Computed values

Calculations on Ga<sub>4</sub>AlAs<sub>3</sub>Sb<sub>2</sub> in R3m, rhombohedral (biaxial ε<sub>∥</sub> = +2.4%, (10-10) plane) with HSE06 hybrid DFT yield an E<sub>strain</sub> of 12.59 meV per atom and a mean biaxial stress (tension positive) of 3.094 GPa.
With r2SCAN meta-GGA, we obtain for OsAs<sub>4</sub> in C222<sub>1</sub>, orthorhombic a calculated smallest direct gap of 0.885 eV.
With HSEsol, we obtain for PtGeSi in F-43m, cubic a lowest zone-center optical phonon frequency (negative if imaginary) of 70.30 cm⁻¹.
With GGA-PBEsol, we obtain for MgCdGe<sub>2</sub>As<sub>4</sub> in I-4, tetragonal (uniaxial strain ∥ [100]: -1%) a lowest zone-center optical phonon frequency (negative if imaginary) of 49.24 cm⁻¹.
With r²SCAN-L, we obtain for Ca<sub>2</sub>PdIn in P4/mmm, tetragonal a density of states within about 0.2 eV of the Fermi energy of 0.470 states/eV per atom.
Calculations on Nb<sub>2</sub>Mo<sub>2</sub>CN<sub>2</sub> in Imm2, orthorhombic with SG4 yield a density of states within about 0.2 eV of the Fermi energy of 0.423 states/eV per atom.
With r2SCAN meta-GGA, we obtain for Ti2TaAl3 in P-3m1 a ρ<sub>0</sub> × λ (∥ c) of 13.89 10⁻¹⁶ Ω m².
With GGA-PBEsol, we obtain for BaAu2SiTe3Se in Cm an average Au-site bond length (4 nearest neighbors) of 2.757 Å.
Calculations on CsRb<sub>3</sub>Br<sub>3</sub>I in Amm2, orthorhombic with GGA-PBEsol yield a G<sub>Hill</sub> of 6.08 GPa, a Young's modulus (Voigt–Reuss–Hill average) of 15.71 GPa, a highest zone-center phonon frequency of the computed cell of 92.81 cm⁻¹, a mixing energy relative to Rb<sub>4</sub>Br<sub>3</sub>I and Cs<sub>4</sub>Br<sub>3</sub>I in the Cmmm structure of 5.120 meV per atom, a VRH Poisson's ratio of 0.292 and a longitudinal sound velocity v<sub>l</sub> (polycrystalline) of 2.409 km/s.
Calculations on CuIn<sub>3</sub>P<sub>2</sub>Se<sub>2</sub> in P-4m2, tetragonal with DFT-LDA yield a lowest zone-center optical phonon frequency (negative if imaginary) of 48.01 cm⁻¹.
With r²SCANh, we obtain for chalcopyrite MgSnP<sub>2</sub> a calculated bandgap of 2.25 eV.
With r²SCAN+rVV10, we obtain for Sn<sub>2</sub>Ge<sub>3</sub>S<sub>2</sub>Se<sub>3</sub> in R3m, rhombohedral (1 GPa) a volume per atom of 23.0 Å^3/atom.
Calculations on CdZn<sub>2</sub>S<sub>2</sub>Se in Cmc2<sub>1</sub>, orthorhombic with GGA-PBEsol yield a formation enthalpy of -0.72 eV per atom.
With vdW-DF2, we obtain for Sr<sub>2</sub>Pt<sub>2</sub>InSi in P4mm, tetragonal a volume per atom of 27.6 Å^3/atom.
In the lab, unstrained Ca2Ta2O7 (monoclinic weberite polytype) shows a static permittivity of 22.6 (ceramic, microwave frequency, corrected for porosity). Calculations on Ca2Ta2O7 in P-1 (on the lattice of Ca2V2O7) with GGA-PBEsol yield a static ε<sub>r</sub> of 9.6.
Calculations on Zn<sub>3</sub>NCl<sub>2</sub>I in Pm, monoclinic with PBEsol+D3(BJ) yield a volume per atom of 20.3 Å^3/atom.
Experimentally, BiVO4 (C2/c) has a bulk modulus of 150 GPa. Calculations on tetragonal zircon bismuth orthovanadate in I4<sub>1</sub>/amd, tetragonal with GGA-PBEsol yield a K<sub>0</sub> of 122 GPa.
With PET-OMAD-S+D3(BJ) (machine-learned potential), we obtain for InAl2BN4 in P-42m (at 5 GPa) a volume per atom of 9.9 Å^3/atom.
Experimentally, unstrained TiS3 (P21/m) has a volume of 18.12 Å³/atom (293 K, diffraction). With PET-MAD-S 1.6+D3(BJ) (machine-learned potential), we obtain for TiS<sub>3</sub> (titanium trisulphide) in Cmcm, orthorhombic (biaxial ε<sub>∥</sub> = -0.75%, (010) plane) a volume per atom of 18.4 Å^3/atom.
Calculations on CoNiCu<sub>2</sub> in I-4m2, tetragonal with WC yield a calculated bandgap of 0.00 eV.
With SevenNet-0 (machine-learned potential), we obtain for CuInGe<sub>2</sub>O<sub>6</sub> in R3, rhombohedral a lowest zone-center optical phonon frequency (negative if imaginary) of 76.59 cm⁻¹.
Calculations on BaAuSn in P6<sub>3</sub>/mmc, hexagonal with HSE06 hybrid DFT yield a C<sub>33</sub> of 47.15 GPa, a C<sub>44</sub> of 16.93 GPa, a VRH Poisson's ratio of 0.387, a longitudinal sound velocity v<sub>l</sub> (polycrystalline) of 2.715 km/s, a polycrystalline shear wave velocity of 1.166 km/s and a Θ<sub>D</sub> (elastic) of 122.8 K.
Calculations on CdHgZn<sub>6</sub>Se<sub>8</sub> in P3m1, trigonal with Stillinger-Weber (force field) yield a G<sub>Hill</sub> of 27.42 GPa, a Young's modulus (Voigt–Reuss–Hill average) of 71.71 GPa, a C<sub>11</sub> of 108.5 GPa, a C<sub>12</sub> of 46.77 GPa, a C<sub>13</sub> of 38.93 GPa and a C<sub>33</sub> of 95.14 GPa.
Calculations on Sc<sub>3</sub>ZnAl<sub>2</sub> in P4/mmm, tetragonal (biaxial ε<sub>∥</sub> = +3%, (110) plane) with r2SCAN meta-GGA yield a volume per atom of 19.9 Å^3/atom.
With r2SCAN meta-GGA, we obtain for chalcopyrite zinc germanium diarsenide (uniaxial ε_[100] = -3%, ε<sub>⊥</sub> = 0) a lowest zone-center optical phonon frequency (negative if imaginary) of 71.83 cm⁻¹.
Calculations on BeHgS₄Zn₂ in R3m with GGA-PBEsol yield an electron effective mass of 0.16 mₑ.
Calculations on SrRu2S4O2 in C2 (+1% biaxial strain in the (001) plane) with MACE-MPA-0 (machine-learned potential) (remark: doubtful: it relaxed to a cell whose proportions differ from the given one's by over 8%) yield a volume per atom of 19.3 Å^3/atom.
Calculations on AgAl7 in P-1 with PET-OMAD-S (machine-learned potential) yield a formation enthalpy of 0.02 eV per atom.
Calculations on NbSi<sub>2</sub> (niobium disilicide) in Cmcm, orthorhombic (biaxial ε<sub>∥</sub> = +2.4%, (001) plane) with r2SCAN meta-GGA yield a lowest zone-center optical phonon frequency (negative if imaginary) of 91.44 cm⁻¹.
With r2SCAN meta-GGA, we obtain for Al4P3Sb in Amm2 (-3.6% uniaxial strain along [100], other dimensions held) an E<sub>strain</sub> of 14.34 meV per atom and a σ (uniaxial, tension positive) of -5.805 GPa.
Calculations on Cu<sub>3</sub>AgCl<sub>4</sub> in I-42m, tetragonal with GGA-PBEsol yield a K<sub>0</sub> of 56 GPa.
Calculations on Zr<sub>8</sub>SiGe<sub>3</sub> in P422, tetragonal with r2SCAN meta-GGA yield a density of states within about 0.4 eV of the Fermi energy of 0.491 states/eV per atom, a highest zone-center phonon frequency of the computed cell of 319.2 cm⁻¹ and a mixing energy relative to Zr<sub>2</sub>Si and Zr<sub>2</sub>Ge in the I4/mcm structure of 1.208 meV per atom.